Crystal & Symmetry & Case & Functional & Remark & B$_{0}$ [GPa] & experiment \\
\hline
pyrite-type CdSe$_{2}$ & - & - & PET-OMAD-S (machine-learned potential) & - & 54 & - \\
LiFeO$_{2}$ & R-3m & - & MACE-MPA-0 (machine-learned potential) & doubtful: the cell is unstable against strain in DFT & 115 & LiFeO2 (disordered rock salt, Fm-3m): bulk modulus = 152.8 GPa (300 K, synchrotron powder XRD) \\
Mg3ZnSe4 & Pm-3m & - & SevenNet-l3i5 (machine-learned potential) & - & 67 & - \\
ZrVSi$_{2}$ & Pmmm & lattice fixed to that of TiVSi$_{2}$ & PET-MAD-S 1.6 (machine-learned potential) & - & 194 & - \\
Ag2SnTe3 & Cc & - & MACE-MPA-0 (machine-learned potential) & - & 33 & - \\
Bi$_{3}$Sb$_{5}$ & R3m & - & GGA-PBEsol & - & 43 & - \\
alpha-Ge & - & - & PET-OMAD-S (machine-learned potential) & - & 64 & bulk modulus = 77 GPa (experimental reference value) \\
RhCuAl$_{2}$ & P4/mmm & - & PET-OMat-S (machine-learned potential) & - & 147 & - \\